| Formula | Symmetry | System | Functional | Formation energy per atom [eV atom⁻¹] | experiment |
|---|---|---|---|---|---|
| CoRuO₂(BO₃) | Cc, monoclinic | - | r2SCAN+U | -1.64 | - |
| CrSn₃P₄ | C2/m, monoclinic | - | r2SCAN+rVV10 | -0.03 | - |
| BaAuGaSe₃ | P4/mcc, tetragonal | - | r2SCAN | -1.15 | - |
| Bi₂PdHfSe₆ | P1̄, triclinic | - | r2SCAN+rVV10 | -0.69 | - |
| Cs₁₂Ba₆MnMo₁₁O₄₈ | P1, triclinic | - | r2SCAN+U | -2.37 | - |
| SnNbO₃ | P1̄, triclinic | spin-unpolarized | r2SCAN+rVV10 | -2.33 | - |
| TaVC₂ | R3̄m, rhombohedral | - | r2SCAN | -0.58 | - |
| LiBa₄MnWTeO₁₂ | Cm, monoclinic | - | r2SCAN+U | -2.59 | - |
| CaCu₄O₃ | Pmma, orthorhombic | - | r2SCAN | -1.11 | - |
| GeSi₂Se₆ | C2/c, monoclinic | - | r2SCAN+rVV10 | -0.43 | - |
| ZrTi2Rh | Cmcm | - | PBEsol | -0.37 | - |
| BiZn2RhO5 | Cmcm | - | r2SCAN+rVV10 | -1.35 | - |
| Ga₂Sn₂O₆(N₂O₂) | Pnnm, orthorhombic | - | r2SCAN+rVV10 | -1.38 | - |
| SrSn₂Sb₂As₄ | P3̄m1, trigonal | - | PBEsol | -0.31 | - |
| CrCu₁₁ | P2/c, monoclinic | - | r2SCAN | 0.05 | - |
| GaAlS₃ | Cc, monoclinic | - | HSE06 | -0.99 | - |
| SrTiNb₂N₅ | Pm, monoclinic | - | r2SCAN | -1.32 | - |
| Bi₂InTe₃ | C2/m, monoclinic | - | r2SCAN+rVV10 | -0.19 | - |
| Sc₄ZrN₂ | P6₃/mmc, hexagonal | - | r2SCAN | -1.20 | - |
| CoAl₂S₄ | I4̄, tetragonal | - | r2SCAN+rVV10 | -1.03 | - |
| Cr₃Ga | Pm3̄n, cubic | - | r2SCAN | -0.01 | formation enthalpy = -47.2 kJ/mol (powder, 298 K, direct synthesis calorimetry) |
| In₂SbTe₂ | C2/m, monoclinic | - | r2SCAN+rVV10 | -0.33 | - |
| Ba₂LuO₃(O₂) | P2₁/c, monoclinic | - | HSE06 | -2.50 | - |
| Cu₃GaO₆ | P2₁/c, monoclinic | - | r2SCAN | -0.93 | - |